Simulation summary

GGA-PBE gives dicesium oxide (R$\bar{3}$m, no. 166) a lattice parameter a of 4.264 Å, a cell length c of 22.44 Å, a crystallographic density D$_{x}$ of 3.974 g/cm³, a mean nearest-neighbor separation of 2.893 Å and a minimum atomic pair distance r$_{min}$ of 2.893 Å. Experimentally, Cs2O (R-3m) has a = 4.256, c = 18.99 Å (X-ray powder diffraction) and a density of 4.65 g/cm³.
GGA-PBEsol gives Fe$_\text{Co}$ (site 2 of 2) in C14 TaCo$_{2}$ (P6$_{3}$/mmc, no. 194) (12.5% Fe-doped) a lattice parameter a of 4.705 Å, a cell length c of 7.642 Å, a mean dopant–neighbour distance over the 6 closest atoms of 2.344 Å and a change in average atomic volume of 0.253 %.
GGA-PBE predicts that C$_\text{B}$ (site 1 of 2) in ScNbB$_{2}$ (Pmn2$_{1}$, no. 31) (1 in every 16 substituted) has a lattice parameter a of 3.142 Å, a cell length b of 6.462 Å, a cell length c of 4.778 Å, a mean dopant–neighbour distance over the 2 closest atoms of 1.759 Å and a change in average atomic volume of -0.850 %.
r²SCAN predicts that Mn$_\text{Si}$ in ordered Ge$_{0.75}$Si$_{0.25}$ (P$\bar{1}$, no. 2) (1 in every 8 substituted) has a lattice parameter a of 3.995 Å, a cell length b of 6.885 Å, a cell length c of 6.867 Å, a mean dopant–neighbour distance over the 4 closest atoms of 2.439 Å and a change in average atomic volume of 0.704 %.